crystal  symmetry  system  functional  remark  mean atomic volume [Å^3/atom]  measured
kesterite-type SnZnCu2Se4  -  under biaxial strain of -0.5% in the (100) plane  r²SCAN  -  23  unstrained SnZnCu2Se4 (I-42m): volume 22.93 Å³/atom (diffraction)
ZnCa4Ba  P4/mmm, tetragonal  -  GGA-PBEsol  -  37  -
InSnAs  F-43m  -  r²SCAN  -  29  -
Co2ZrLa  P4/mmm, tetragonal  -  DFT-LDA  -  17  -
BaHfP2O8  P-3m1  -  SOGGA11  -  17  -
tetragonal TiPbO3  -  +1.5% [110] uniaxial strain  WC  -  12  unstrained TiPbO3 (P4mm): volume 12.62 Å³/atom (298 K, diffraction)
SnGa3CN3  Pm, monoclinic  -  r²SCAN  -  13  -
Rh3Cr  Pm-3m, cubic  -  DFT-LDA  -  13  -
Au4PtBa  Cmmm, orthorhombic  under 2 GPa pressure  SevenNet-0 (machine-learned potential)  -  22  -
Ca2LiAsO  P4/mmm, tetragonal  -  DFT-LDA  -  17  -
CdCu2SiSSe3  Cm, monoclinic  -  optB88-vdW+U  -  22  -
SiS2  Pna21, orthorhombic  under biaxial strain of -0.75% in the (001) plane  HISS  -  22  unstrained SiS2 (I-42d): volume 21.34 Å³/atom (diffraction)
AlMg3  Fm-3m, cubic  -  revTPSS  -  21  -
Hg4Zn2Se5Te  P3m1, trigonal  -  r2SCAN+SOC  -  28  -
Mn3Ti5Ge4  C2/m, monoclinic  -  PET-OMat-S (machine-learned potential)  -  15  -
CuAg2SbTe4  I-42m, tetragonal  -1% [100] uniaxial strain  r²SCAN  -  31  -
NbGeP  P4/nmm  -  GGA-PBEsol  -  16  -
NiO  P42/mmc, tetragonal  -  GGA-PBEsol  -  10  NiO (Fm-3m): volume 9.12 Å³/atom (diffraction)
PbHf2C MAX phase  -  under biaxial strain of +0.75% in the (0001) plane  N12  -  18  -
MgMnSe2  Cm  -  PET-OMat-S (machine-learned potential)  not the ground state  26  -
Y2InSc2N5  C2/m, monoclinic  -  PET-OMAD-S (machine-learned potential)  -  13  -
CsBrF2  Pnnm  at 8 GPa  PBEsol+D3  -  19  -
TiSiO4  Cmmm, orthorhombic  -  BLYP  -  10  -
AuCaO2  C2/m, monoclinic  -  PET-OMAD-S (machine-learned potential)  -  14  -
monoclinic Ga2O3  -  -  HISS  -  10  volume 10.44 Å³/atom (273 K, diffraction)
V3B4  Immm, orthorhombic  -2% [100] uniaxial strain  HISS  -  8  unstrained V3B4 (Immm): volume 8.62 Å³/atom (295 K, diffraction)
Sc2CuLiSe4  I-42m, tetragonal  -  r²SCAN  -  25  -
tetragonal WBaO4  -  under 6 GPa pressure  PET-OMat-S (machine-learned potential)  -  16  -
RbKAg2Te2  P-3m1  -  HSE  -  34  -
Bi2YLa  R-3m, rhombohedral  under biaxial strain of -1% in the (10-10) plane  GGA-PBEsol  -  32  -
OsGa3  P42/mnm  -  N12  -  17  -
Nb4Ta2TiZrGe4  I4mm, tetragonal  -  PET-OMAD-S (machine-learned potential)  -  17  -